compound	symmetry	system	functional	volume [Å³/atom]	observed
hafnon (HfSiO4)	-	(001) plane strained biaxially by +3%	LDA	10.9	unstrained HfSiO4 (I41/amd): volume 10.73 Å³/atom (diffraction)
BaSrIn	F-43m	-	rSCAN	47.7	-
BiMgKCl6	P312, #149	-	PET-MAD-S 1.6 (machine-learned potential)	30.3	-
CdHg2MgTe4	I-4	-	PBEsol	34.1	-
NiS2	Pnnm, #58	-	r2SCAN+rVV10	14.8	NiS2 (Pa-3): volume 15.24 Å³/atom (135 K, diffraction)
ordered Cu5Sn0.5Ge0.5	C2/m, #12	pressurized to 6 GPa	SG4	12.0	-
SnGe3O4	P1	-	rVV10	17.5	-
GaBaAs	P3m1, #156	-	PBEsol	27.5	-
ordered Ba0.8Ca0.2Te	I4/mmm, #139	-	r²SCAN	42.0	-
Sn5SSe3Te	R3m, #160	+1.5% [0001] uniaxial strain	r²SCAN	28.5	-
In2AlMg	F222, #22	-	HSE06	22.3	-
Fe2MnSi	Fm-3m, #225	+0.75% [001] uniaxial strain	AM05	10.5	unstrained Fe2MnSi (Fm-3m): volume 10.92 Å³/atom (diffraction)